{"formula": "BaNi3Zn2", "sg": "P6/mmm", "xc": "r²SCAN", "room-temperature resistivity [μΩ-cm]": 15.4}
{"formula": "Cu2IrHg", "sg": "#123", "xc": "HSE03", "theoretical bandgap energy [eV]": 0.00}
{"formula": "ScVO4", "sg": "P2/c", "case": "at 6 GPa", "experimental value": "ScVO4 (I41/amd) at ambient pressure: optical gap = 3.49 eV (77 K, lowest band of the luminescence excitation spectrum)", "xc": "r²SCAN+D3(BJ)", "theoretical bandgap energy [eV]": 2.18}
{"formula": "Rh2CuAl5", "sg": "#6", "xc": "GGA-PBEsol", "bulk modulus B [GPa]": 144}
{"formula": "WPtCu", "sg": "#129", "xc": "PET-OMat-S (machine-learned potential)", "formation enthalpy [eV atom⁻¹]": -0.15}
{"formula": "CdSb2", "sg": "#96", "xc": "GGA-PBEsol", "reciprocal of the direction-averaged inverse hole effective mass [m₀]": 0.363, "G_H [GPa]": 15.80, "E_Hill [GPa]": 41.68, "C11 [GPa]": 54.16, "C12 [GPa]": 31.97}
{"formula": "Sn2Si3", "sg": "#44", "case": "at the lattice parameters of Ge2Si3", "xc": "HSE", "electronic density of states near the Fermi level (within about 0.2 eV) [states/eV per atom]": 0.054}
{"formula": "Hf4InGeN2", "sg": "#187", "xc": "HSEsol", "electronic density of states near the Fermi level (within about 0.2 eV) [states/eV per atom]": 0.301}
{"formula": "SnHg4Se2Te3", "sg": "R3m", "xc": "HSE", "theoretical bandgap energy [eV]": 0.00}
{"formula": "Co2AlGe2", "sg": "#164", "case": "(0001) biaxial strain, ε_∥ = +2%, ε_⊥ = 0", "xc": "WC", "electronic density of states near the Fermi level (within about 0.2 eV) [states/eV per atom]": 0.375}
{"formula": "SnGe3O8", "sg": "#148", "xc": "GGA-PBEsol", "remark": "doubtful: the cell and its end members may not have kept one structure", "ΔH_mix relative to SnO2 (Pa-3) and GeO2 (Pa-3) [meV/atom]": -11.82}
{"formula": "LaY3Pd4O10", "sg": "Pm", "case": "-2.4% biaxial strain in the (001) plane", "xc": "PET-MAD-S 1.6 (machine-learned potential)", "strain energy [meV/atom]": 11.51, "average in-plane stress (tensile positive) [GPa]": -6.182}
{"formula": "NiInGe", "sg": "#216", "xc": "PET-OMat-S (machine-learned potential)", "minimum optical phonon frequency ω_min at the Γ point (imaginary modes negative) [cm^-1]": 140.6}
{"formula": "YCuNiB2C", "sg": "#119", "xc": "LAK", "average volume per atom [Å3/atom]": 11.5}
{"formula": "Rb2TlI3", "sg": "#71", "xc": "TASK", "remark": "doubtful", "reciprocal of the direction-averaged inverse hole effective mass [m₀]": 1.375}
{"formula": "PbGeSi3", "sg": "#160", "case": "at the lattice parameters of SnGeSi3", "xc": "PET-OMat-S (machine-learned potential)", "remark": "without LO-TO splitting", "ω_max(Γ) [cm^-1]": 470}